First-principles data

Within r²SCAN, NiCu4Al5 [P4/mmm] is found to have a volume of 12.6 Å³/atom.

Si5Ge3O16 [P1] was studied in SevenNet-l3i5+D3(BJ) (machine-learned potential), where its volume equals 12.2 Å³/atom.

Mg6NiO8 [Fm-3m] was studied in PBEsol+U, where its volume equals 9.6 Å³/atom.

Within PBEsol, Zr3Pt4As4 [I-42m, No. 121] is found to have a volume of 20.4 Å³/atom.

Co3Al4 [R-3m, No. 166] was studied in PBEsol, where its volume equals 12.6 Å³/atom.

Sc4PS2 [Cmcm, No. 63] was studied in MACE-MPA-0 (machine-learned potential), where its volume equals 18.7 Å³/atom.

In4Al4PNAs6 [I-42m, No. 121] was studied in PBEsol, where its volume equals 23.3 Å³/atom.

Within rVV10, V2MoS6 [C2/m, No. 12] is found to have a volume of 18.2 Å³/atom.

In experiments on VNi3 (I4/mmm), the volume is 11.14 Å³/atom (diffraction). Within PBEsol, VNi3 [Pmmn] is found to have a volume of 10.8 Å³/atom.

PtGaS [P21, No. 4] was studied in PBEsol, where its volume equals 17.0 Å³/atom.

Within MACE-MPA-0 (machine-learned potential), AuCu2In4 [P-1, No. 2] is found to have a volume of 20.9 Å³/atom.

As measured, Mg2Ga (P-62c) has a volume of 20.15 Å³/atom (diffraction). Within r²SCAN, Mg2Ga [P63/mmc, No. 194] is found to have a volume of 20.3 Å³/atom.

Within PET-MAD-S 1.6 (machine-learned potential), BeZn3Te2S2 [Cmm2, No. 35] is found to have a volume of 22.4 Å³/atom.

Within r²SCAN, Ba2AuSi [R3m, No. 160] is found to have a volume of 39.6 Å³/atom.

Within HSE06, Ga3P2As [Cc, No. 9] is found to have a volume of 21.2 Å³/atom.

Na4TaNb3Se6Te2 [Cm, No. 8] was studied in PBEsol, where its volume equals 21.0 Å³/atom.